Simulation summary

When Ba3ZrSn2O9 [P-3m1, No. 164] is calculated with RPBE (remark: doubtful: it includes the strain energy of another functional's geometry), the formation energy per atom is -2.33 eV atom⁻¹. When GaCCl [P-3m1] is calculated with MACE-MPA-0 (machine-learned potential) (remark: doubtful: it includes the strain energy of another functional's geometry), the formation energy per atom is -0.14 eV atom⁻¹. We ran DFT (PBEsol) on Co2NiCu [Pmm2, No. 25] and found that its formation energy per atom is 0.10 eV atom⁻¹. When ordered Hg0.2Zn0.8Se0.1S0.5Te0.4 [R3m, No. 160] is calculated with PBE+D3 (remark: doubtful: it includes the strain energy of another functional's geometry), the formation energy per atom is -0.37 eV atom⁻¹. We ran WC on a two-dimensional crystal of CrMn2O6 (remark: doubtful: it includes the strain energy of another functional's geometry) and found that its formation energy per atom is -1.70 eV atom⁻¹. We ran DFT (PBEsol) on rutile GeO2 and found that its formation energy per atom is -1.79 eV atom⁻¹. When it is measured, the formation enthalpy is -580.1 kJ/mol (298.15 K). When ordered Zn0.5Cd0.5Bi2O6 [Pm, No. 6] is calculated with MACE-MPA-0+D3(BJ) (machine-learned potential), the formation energy per atom is -1.04 eV atom⁻¹. We ran DFT (PBEsol) on Ag3Cu2AuIn2 [Pmm2, No. 25] and found that its formation energy per atom is 0.09 eV atom⁻¹. When Sn3PbGe4Si4 [Cm, No. 8] is calculated with DFT (PBEsol), the formation energy per atom is 0.13 eV atom⁻¹. When MoO3 [P6/mmm] is calculated with r2SCAN meta-GGA, the formation energy per atom is -1.96 eV atom⁻¹. When MoO3 (orthorhombic MoO3 type, Pnma) is measured, the formation enthalpy is -180.3 kcal/mol (298 K). We ran SevenNet-0 (machine-learned potential) on Ni2InSb [Pmn2_1, No. 31] and found that its formation energy per atom is -0.18 eV atom⁻¹. When ordered NiGe0.5Si0.5 [P2_1/m, No. 11] is calculated with DFT-LDA (remark: doubtful: it includes the strain energy of another functional's geometry), the formation energy per atom is -0.47 eV atom⁻¹. When ordered Hf0.5Ti0.5N [P4/nmm, No. 129] is calculated with PET-OMAD-S (machine-learned potential), the formation energy per atom is -1.93 eV atom⁻¹. When Cs2PbSnBrCl5 [P4/mmm, No. 123] is calculated with PET-OMAD-S (machine-learned potential), the formation energy per atom is -1.49 eV atom⁻¹. When tetragonal LaOCl is calculated with MACE-MPA-0 (machine-learned potential), the formation energy per atom is -3.33 eV atom⁻¹. In experiments on it, the formation enthalpy is -1028 kJ/mol (powder, 298 K, oxide melt drop solution calorimetry). When YTaW4 [F-43m, No. 216] is calculated with r2SCAN meta-GGA (remark: doubtful: it includes the strain energy of another functional's geometry), the formation energy per atom is 0.11 eV atom⁻¹.